{"formula": "Ca2MgSbAs", "sg": "Cmc21", "xc": "PET-OMAD-S (machine-learned potential)", "lowest q = 0 optical phonon frequency ν_opt (minus sign if imaginary) [cm⁻¹]": 65.47}
{"formula": "Rb2AuBr", "sg": "Fm-3m", "case": "on the lattice of Cs2AuBr", "xc": "vdW-DF-cx", "remark": "without LO-TO splitting", "highest phonon wavenumber at q = 0 (without LO–TO splitting) [cm⁻¹]": 70}
{"formula": "La2NiPd", "sg": "P4/mmm", "xc": "DFT (PBEsol)", "remark": "without LO-TO splitting", "highest phonon wavenumber at q = 0 (without LO–TO splitting) [cm⁻¹]": 125}
{"formula": "CaPdAgZn", "sg": "R3m", "xc": "vdW-DF", "calculated Eg [eV]": 0.00}
{"formula": "CsIn₅Bi₂", "sg": "P3m1", "case": "using the CsNa₅Bi₂ cell parameters", "xc": "DFT (PBEsol)", "electronic density of states near the Fermi level (within about 0.2 eV) [states/eV per atom]": 0.605}
{"formula": "Sc2AlGaN4", "sg": "C2/m", "case": "+1.2% biaxial strain in the (001) plane", "xc": "r2SCAN meta-GGA", "unit-cell edge length a [Å]": 10.14, "lattice constant b [Å]": 3.112, "cell length c [Å]": 5.289, "density [g/cm^3]": 4.921, "mean NN distance [Å]": 2.107, "shortest N–X distance (X in the first shell) [Å]": 2.060}
{"formula": "SrMg₄Sc", "sg": "F4̄3m", "xc": "AM05", "volume per atom [A^3/atom]": 26.5}
{"formula": "Ba₂YAuO₆", "sg": "Fm3̄m", "xc": "PET-MAD-S 1.6+D3(BJ) (machine-learned potential)", "lowest q = 0 optical phonon frequency ν_opt (minus sign if imaginary) [cm⁻¹]": -48.58}
{"formula": "HfTaN", "sg": "P3m1", "xc": "PET-OMat-S (machine-learned potential)", "lowest q = 0 optical phonon frequency ν_opt (minus sign if imaginary) [cm⁻¹]": 95.05}
{"formula": "SrNiCuGa", "sg": "R3m", "xc": "MACE-MPA-0 (machine-learned potential)", "heat of formation [eV per atom]": -0.32}
{"formula": "KNaZn₂P₂", "sg": "P3̄m1", "xc": "SOGGA", "bulk modulus [GPa]": 44}
{"formula": "alpha-ZnP2", "sg": "P43212", "case": "+2% biaxial strain in the (001) plane", "xc": "DFT (PBEsol)", "remark": "doubtful", "average ε∞": 10.33, "polarization-averaged long-wavelength refractive index": 3.214, "observed": "unstrained ZnP2 (P41212): refractive index = 3.28 (single crystal, at 632.8 nm, in the basal plane, 293 K)"}
{"formula": "C11b Cr₂Al", "case": "under uniaxial strain of +1% in the [100] direction", "xc": "HSE06 hybrid DFT", "volume per atom [A^3/atom]": 12.3}
{"formula": "Sc2Ge2S7", "sg": "C2/m", "xc": "optB86b-vdW", "me* [mₑ]": 0.28}
{"formula": "Cs2RbRhF6", "sg": "R-3", "xc": "DFT (PBEsol)", "single-crystal elastic constant C44 [GPa]": 19.59, "frequency of the highest optical mode at Γ in the computed cell [cm⁻¹]": 532.0, "ΔE_mix vs. R3̄ Cs₃RhF₆ and R3̄ Rb₃RhF₆ [meV atom⁻¹]": -19.46, "Poisson's ratio (Hill)": 0.396, "polycrystalline longitudinal sound velocity [km s⁻¹]": 3.137, "speed of sound (shear waves, polycrystal) [km s⁻¹]": 1.300}
{"formula": "CaAlF6", "sg": "Fm-3m", "case": "+1.5% uniaxial strain along [111], other dimensions held", "xc": "HSE06 hybrid DFT", "calculated Eg [eV]": 0.00}